First-principles data

YSi2 (P6/mmm), +1.2% uniaxial strain along [1-100]
functional: DFT (PBEsol)
min. optical phonon freq. at Γ (imag. as negative): 136.4 cm-1

rhombohedral Na2SrSnBr6 (R3, #146), on the lattice of Na2CaSnBr6
functional: r2SCAN meta-GGA
remark: without LO-TO splitting
highest Γ-point phonon frequency: 174 cm-1

hexagonal InTa3B8 (P6/mmm, #191)
functional: r2SCAN-L
density of electronic states g(E) within roughly 0.4 eV on either side of the Fermi level: 0.256 states/eV per atom

rhombohedral Ga7P3As3Sb (R3m, #160)
functional: MACE-MPA-0 (machine-learned potential)
mean atomic volume: 23.2 Å³ per atom

Nb5In (P4/mmm)
functional: HSE06 hybrid DFT
computed bandgap: 0.00 eV

Pb4ZnS4Se (R3m)
functional: HSE06 hybrid DFT
computed bandgap: 1.38 eV

CaNi3ZnAl (P2/m), -1.5% uniaxial strain along [100], other dimensions held
functional: DFT (PBEsol)
min. optical phonon freq. at Γ (imag. as negative): 118.3 cm-1

Mg2SeTe (P3m1), at 6 GPa
functional: r2SCAN meta-GGA
mean atomic volume: 26.6 Å³ per atom

monoclinic TiAl5 (C2/m, #12)
functional: HSE06 hybrid DFT
formation enthalpy: -0.15 eV per atom

Sr6SeSTe4 (C2/m)
functional: DFT (PBEsol)
formation enthalpy: -1.85 eV per atom

cubic MgRhPtAl (F-43m, #216)
functional: r2SCAN+SOC
remark: doubtful: it includes the strain energy of another functional's geometry
formation enthalpy: -0.96 eV per atom

hexagonal Ti2InP (P63/mmc, #194)
functional: PBEsol+DMFT
computed bandgap: 0.00 eV

tetragonal La2FeAlO6 (I4/m, #87), +1.5% biaxial strain in the (001) plane
functional: HISS
remark: not the ground state
magnetic moment per atom: 0.50 μ_B/atom

monoclinic ordered Ge0.25Si0.75O2 (C2/m, #12)
functional: DFT-LDA
mean atomic volume: 8.1 Å³ per atom

cubic Ti4Pt4SiGe3 (P-43m, #215)
functional: PET-OMAD-S (machine-learned potential)
polycrystalline transverse sound velocity: 2.493 km/s
Debye temperature from elastic wave velocities: 323.0 K

orthorhombic ScGaAl (Pmma, #51)
functional: DFT (PBEsol)
min. optical phonon freq. at Γ (imag. as negative): 76.06 cm-1

trigonal SrGeTeO6 (P312, #149)
functional: r2SCAN meta-GGA
static dielectric constant: 9.0

α-Ti (P63/mmc), -1% uniaxial strain along [11-20]
functional: DFT-LDA
density of electronic states g(E) within roughly 0.2 eV on either side of the Fermi level: 1.221 states/eV per atom
mean Fermi speed: 2.565 10⁵ m/s
strain energy: 0.618 meV/atom
uniaxial stress (tension positive): -0.910 GPa

orthorhombic NiBiSe (Pmn21, #31)
functional: rVV10
density of electronic states g(E) within roughly 0.4 eV on either side of the Fermi level: 0.589 states/eV per atom

monoclinic Te3SeO8 (C2, #5)
functional: MS-B86bl
mean atomic volume: 16.1 Å³ per atom
experiment: Te3SeO8 (P-1): volume 14.64 Å³/atom (diffraction)

BaB2ZrO6 (R-3)
functional: HSE06 hybrid DFT
mean atomic volume: 13.2 Å³ per atom
experiment: BaB2ZrO6 (R3c): volume 13.07 Å³/atom (diffraction)

orthorhombic Ga4AlSb3As2 (Imm2, #44)
functional: DFT (PBEsol)
remark: doubtful: the gap is so narrow that the bands may be crossed or inverted
computed bandgap: 0.06 eV

monoclinic SbO2F (Cc, #9)
functional: r2SCAN+D3(BJ)
computed minimum direct band gap: 2.320 eV

rhombohedral Ga6AlN7 (R3m, #160)
functional: r2SCAN meta-GGA
mass density: 5.735 g/cm3
average nearest-neighbour interatomic distance: 1.933 Å
length of lattice vector a: 3.168 Å
cell parameter along the c axis: 54.32 Å
average of the 4 shortest interatomic distances from the N site: 1.940 Å